Computed values

Within r2SCAN, Os2B3C (space group Pmn21, no. 31) is found to have an electronic density of states near the Fermi level (within about 0.4 eV) of 0.352 states/eV per atom.
Hf3Ti2Ga3 (space group P63/mcm, no. 193) (under biaxial strain of +2.4% in the (0001) plane) was studied in r2SCAN (remark: doubtful: the average over energy may be far from the value at the Fermi level itself, and can even change the other way), where its electronic density of states near the Fermi level (within about 0.4 eV) equals 0.853 states/eV per atom.
Hf2Zr3Ti3Si8 (space group Pmm2) (at 3 GPa) was studied in PBEsol, where its electronic density of states near the Fermi level (within about 0.4 eV) equals 0.515 states/eV per atom.
ordered Sn1.5Ge3.5C (space group Cm, no. 8) was studied in r2SCAN (remark: doubtful), where its electronic density of states near the Fermi level (within about 0.4 eV) equals 0.123 states/eV per atom.
TiHf2TaO8 (space group Pmmm, no. 47) was studied in PBE (remark: doubtful), where its electronic density of states near the Fermi level (within about 0.4 eV) equals 0.307 states/eV per atom.
ordered NbW0.5Mo0.5Te4 (space group Pmm2, no. 25) was studied in LDA (remark: doubtful), where its electronic density of states near the Fermi level (within about 0.4 eV) equals 0.522 states/eV per atom.
MnFe2Pd3Ni6 (space group Pmm2, no. 25) (ε_biax = +2.4% in the (001) plane, all other strains zero) was studied in optB88-vdW, where its electronic density of states near the Fermi level (within about 0.4 eV) equals 0.880 states/eV per atom, its spin polarisation near the Fermi level equals -48.28 % and its highest spin magnetic moment among all atomic sites equals 3.555 Bohr magnetons.
Within PBE+D3(BJ), VPt3Se8 (space group P-3m1) is found to have an electronic density of states near the Fermi level (within about 0.4 eV) of 0.383 states/eV per atom, a spin polarisation near the Fermi level of 42.67 % and a highest spin magnetic moment among all atomic sites of 1.579 Bohr magnetons.
TaSiCSn (space group P3m1) was studied in LDA, where its electronic density of states near the Fermi level (within about 0.4 eV) equals 0.714 states/eV per atom.
Ti3Nb3Al2C4 (space group P-3m1) was studied in PBE+SOC, where its electronic density of states near the Fermi level (within about 0.4 eV) equals 0.322 states/eV per atom.
Within PBE, TiGeSi (space group P2) (at 8 GPa) is found to have an electronic density of states near the Fermi level (within about 0.4 eV) of 0.355 states/eV per atom.
MgMn6Sn6 (space group P6/mmm, no. 191) (alternating spin-up and spin-down (0001) planes) was studied in r2SCAN, where its electronic density of states near the Fermi level (within about 0.4 eV) equals 0.604 states/eV per atom and its highest spin magnetic moment among all atomic sites equals 2.890 Bohr magnetons. Experiment gives MgMn6Sn6 (P6/mmm) an ordered moment of 2.32 μB (powder, for Mn, 2 K, neutron diffraction).
TeSe3 (space group Fmmm, no. 69) was studied in LAK, where its electronic density of states near the Fermi level (within about 0.4 eV) equals 0.445 states/eV per atom.
Within r2SCAN, ordered TiCoGe0.5Si0.5 (space group P-6, no. 174) (ε = +3% along [0001], all other strain components zero) is found to have an electronic density of states near the Fermi level (within about 0.4 eV) of 0.673 states/eV per atom, a strain-induced change in total energy of 10.20 meV/atom and a σ (uniaxial, tension positive) of 8.486 GPa.
Within LDA, In2V2O3S3 (space group C2) (spins ferromagnetic) is found to have an electronic density of states near the Fermi level (within about 0.4 eV) of 0.430 states/eV per atom, a spin polarisation near the Fermi level of 74.58 % and a highest spin magnetic moment among all atomic sites of 1.987 Bohr magnetons.
Within PBE, La3MnAl2O9 (space group P4/mmm, no. 123) (remark: doubtful) is found to have an electronic density of states near the Fermi level (within about 0.4 eV) of 0.093 states/eV per atom and a spin polarisation near the Fermi level of 1.57 %.